Calculated properties

We ran PET-OMat-S+D3(BJ) (machine-learned potential) on ZrMnRhGe (F-43m) (on the lattice of TiMnRhGe) and found that its bulk modulus B_0 is 333 GPa.

When Li2TaBiSe6 (R-3) is calculated with GGA-PBEsol, the formation energy from the elements is -0.55 eV per atom.

When AgCu2SbSe4 (I-42m) is calculated with GGA-PBEsol, the elastic modulus C33 is 78.08 GPa, the elastic modulus C44 is 24.97 GPa, the Voigt-Reuss-Hill Poisson ratio ν_VRH is 0.370, the longitudinal sound velocity v_l (polycrystalline) is 3.866 km s⁻¹, the polycrystalline transverse sound velocity is 1.756 km s⁻¹ and the Debye temperature from elastic wave velocities is 205.7 K.

We ran PBEsol+D3(BJ) on ordered In0.5Al0.5Cl3 (C2) (+1.5% uniaxial strain along [100]) and found that its strong optical absorption onset E_onset at 10 μm⁻¹ is 4.150 eV, its reflectance at 589 nm is 11.64 %, its RI at 589 nm is 2.036, its k (589 nm) is 0.000, its RI at 193 nm is 2.408 and its k (193 nm) is 0.439.

When wolframite NiWO4 (at 4 GPa) is calculated with r²SCAN, the a is 4.544 angstrom, the b-axis length is 5.625 angstrom, the lattice parameter c is 4.891 angstrom, the calculated density is 8.143 g cm⁻³, the mean nearest-neighbor separation is 1.877 angstrom and the minimum first-shell distance around Ni is 2.016 angstrom. When NiWO4 (P2/c) is measured, a = 4.6, b = 5.666, c = 4.912 Å (powder X-ray diffraction, on the paper's own axes).

When In3GaAs3Sb (Amm2) is calculated with DFT-LDA, the formation energy from the elements is -0.18 eV per atom.

We ran MS-B86bl on TaPd7 (Fm-3m) and found that its density of states within about 0.2 eV of the Fermi energy is 0.810 states/eV per atom.

We ran rVV10 on C5H8O3 (C2/c) (remark: doubtful) and found that its hole effective mass (harmonic mean over directions) is 2.738 mₑ.

We ran GW (G0W0 from PBEsol) on Al4CO4 (Cmc21) (+2% biaxial strain in the (001) plane, other dimensions held) and found that its calculated minimum direct band gap is 5.607 eV.

We ran PET-OMat-S (machine-learned potential) on Ni6Cu5Al (Immm) (+2% uniaxial strain along [010]) and found that its E(ε) − E(0) is 0.940 meV/atom and its applied uniaxial stress (σ > 0 for tension) is 1.425 GPa.

When AgSc2CSn (P4/mmm) is calculated with AM05, the reflectance at 589 nm is 47.98 %, the RI at 589 nm is 3.093, the k (589 nm) is 2.651, the RI at 193 nm is 1.479 and the k (193 nm) is 1.865.

We ran r²SCAN on ZrV3Co4Ge4 (Pm) (on the lattice of V3WCo4Ge4) and found that its mean nearest-neighbor separation is 2.360 angstrom and its average of the 15 shortest interatomic distances from the Zr site is 2.852 angstrom.

When PH3 (Ama2) is calculated with DFT-LDA (remark: doubtful: it relaxed to a cell whose proportions differ from the given one's by over 8%), the mean atomic volume is 11.1 Å³ per atom.

When ZnWO4 (I41/a) is calculated with GGA-PBEsol, the hole effective mass (harmonic mean over directions) is 2.766 mₑ.

We ran PBEsol+D3 on ordered Ba0.25Ca0.75O (Pm-3m) and found that its formation energy from the elements is -2.97 eV per atom.

When La2Co2Ga (R-3m) (on the lattice of La2Co2Si) is calculated with r²SCAN, the mean nearest-neighbor separation is 2.555 angstrom and the average of the 6 shortest interatomic distances from the Ga site is 2.360 angstrom.

We ran r²SCAN+D3(BJ) on HgTeSe2 (C2/m) (remark: without LO-TO splitting) and found that its maximum zone-center phonon frequency (no LO-TO splitting) is 220 cm-1.

When ordered Si1.5Ge0.5C (C222) is calculated with PET-OMAD-S (machine-learned potential) (remark: without LO-TO splitting), the maximum zone-center phonon frequency (no LO-TO splitting) is 693 cm-1.

When Pb4MgS3Se2 (I4mm) is calculated with r²SCAN, the formation energy from the elements is -0.80 eV per atom.

When Mo2Al2C (P63/mmc) is calculated with DFT-LDA, the calculated bandgap energy is 0.00 eV.

When YbBr2 (P-3m1) is calculated with DD-RSH-CAM (remark: 4f levels left out), the calculated minimum direct band gap is 6.887 eV.

We ran HSE on Ir2CoNiSi2 (P3m1) and found that its calculated bandgap energy is 0.00 eV.

When C9Fe3O9Te2 (P-1) (at 1.5 GPa) is calculated with r²SCAN+rVV10 (remark: doubtful), the electron band mass is 3.81 mₑ.

When a nanosheet of ordered PbS0.5Se0.5 (+0.8% biaxial strain in its plane) is calculated with r²SCAN (remark: doubtful), the hole effective mass (harmonic mean over directions) is 0.249 mₑ.

When Co2NiIn2 (R3m) is calculated with PET-OMat-S (machine-learned potential), the bulk modulus B_0 is 115 GPa.

When O1-NiO2 (P-3m1) (+1.6% uniaxial strain along [1-100]) is calculated with r²SCAN+D3(BJ) (remark: doubtful), the hole effective mass (harmonic mean over directions) is 3.212 mₑ.

We ran HSE06+D3(BJ) on ReMo3S8 (Imm2) (remark: doubtful: it includes the strain energy of another functional's geometry) and found that its formation energy from the elements is -0.90 eV per atom.

When InPbTe2 (P4/mmm) (on the lattice of InGeTe2) is calculated with DFT-LDA, the density of states within about 0.2 eV of the Fermi energy is 0.387 states/eV per atom and the average Fermi velocity is 6.265 10⁵ m/s.

We ran GGA-PBEsol on Ni9ZnAs2 (P4/mmm) (remark: without LO-TO splitting) and found that its maximum zone-center phonon frequency (no LO-TO splitting) is 292 cm-1.

We ran DD-RSH-CAM on Ba3ZrTi2O9 (Amm2) (at 12 GPa) and found that its calculated minimum direct band gap is 4.758 eV.

When AuPd4In (Cmmm) is calculated with LDA (VWN), the density of states within about 0.2 eV of the Fermi energy is 0.449 states/eV per atom.

We ran r²SCAN on RaAs2O6 (P-31m) (+0.8% uniaxial strain along [1-100]) and found that its E(ε) − E(0) is 0.451 meV/atom and its applied uniaxial stress (σ > 0 for tension) is 1.498 GPa.